crystal; symmetry; system; lab value; theory; remark; result
Ni2PbO4; Fd-3m; -; -; DFT-r2SCAN; -; "density of states within about 0.4 eV of the Fermi level 0.238 states/eV per atom; spin polarisation near the Fermi level 62.10 %; largest spin moment on one atom 1.635 μB"
TiTe; Pnma; on the lattice of ZrTe; -; DFT-r2SCAN; -; "density of states within about 0.4 eV of the Fermi level 0.756 states/eV per atom; highest zone-centre vibration of the computed cell 211.3 cm⁻¹"
RhSi2; Fm-3m; -; -; r2SCAN+rVV10; -; density of states within about 0.4 eV of the Fermi level 0.299 states/eV per atom
PdAlSn; F-43m; -; -; optB88-vdW; -; density of states within about 0.4 eV of the Fermi level 0.335 states/eV per atom
Cu2GeTe3; Cm; -; -; AM05; -; density of states within about 0.4 eV of the Fermi level 0.235 states/eV per atom
Ru3HgSiGe; I4/mmm; -; -; DFT-PBEsol; -; "density of states within about 0.4 eV of the Fermi level 0.644 states/eV per atom; shear modulus (Hill average) 79.59 GPa; Young's modulus (Hill average) 212.4 GPa; elastic constant C11 338.4 GPa; elastic constant C12 177.0 GPa; elastic constant C13 151.5 GPa"
ScZn2; P-62m; -; -; DFT-PBEsol; -; "density of states within about 0.4 eV of the Fermi level 0.538 states/eV per atom; energy relative to the P6/mmm structure 12.45 meV/atom"
Pd2PtIn3; P-3m1; -; -; DFT (LDA); -; "density of states within about 0.4 eV of the Fermi level 0.350 states/eV per atom; energy of mixing from PdIn and PtIn in the Pm-3m structure -12.75 meV/atom"
DyPtSb; F-43m; -; -; DFT-PBEsol; -; "density of states within about 0.4 eV of the Fermi level 1.980 states/eV per atom; spin polarisation near the Fermi level -90.70 %; largest spin moment on one atom 4.802 μB"
WTe3Se8; R-3m; -; -; SCAN+rVV10; -; density of states within about 0.4 eV of the Fermi level 0.356 states/eV per atom
Ti4Nb3MoN4; I4mm; -; -; AM05; -; density of states within about 0.4 eV of the Fermi level 0.561 states/eV per atom
TiMo3Si2C6; P3m1; +0.75% uniaxial strain along [0001]; -; DFT-PBEsol; -; "density of states within about 0.4 eV of the Fermi level 0.426 states/eV per atom; energy relative to the unstrained cell 0.708 meV/atom; uniaxial stress, positive in tension 2.315 GPa"
LuMn2Ge2; Fmmm; -; LuMn2Ge2 (I4/mmm): ordered moment 2.32 μB (polycrystal, for Mn, 2 K, neutron powder diffraction); DFT-r2SCAN; -; "density of states within about 0.4 eV of the Fermi level 0.547 states/eV per atom; spin polarisation near the Fermi level -33.18 %; largest spin moment on one atom 3.617 μB"
Hf4TaW3Si4; I-42m; -; -; mTASK; -; density of states within about 0.4 eV of the Fermi level 0.402 states/eV per atom
W2Re2TeSSe6; Pm; -; -; r2SCAN+rVV10; -; "density of states within about 0.4 eV of the Fermi level 0.363 states/eV per atom; highest zone-centre vibration of the computed cell 388.1 cm⁻¹"
AgInSb; Ima2; -; -; r2SCAN-L; doubtful: the k-mesh, or the interpolation on it, may be too coarse; density of states within about 0.4 eV of the Fermi level 0.421 states/eV per atom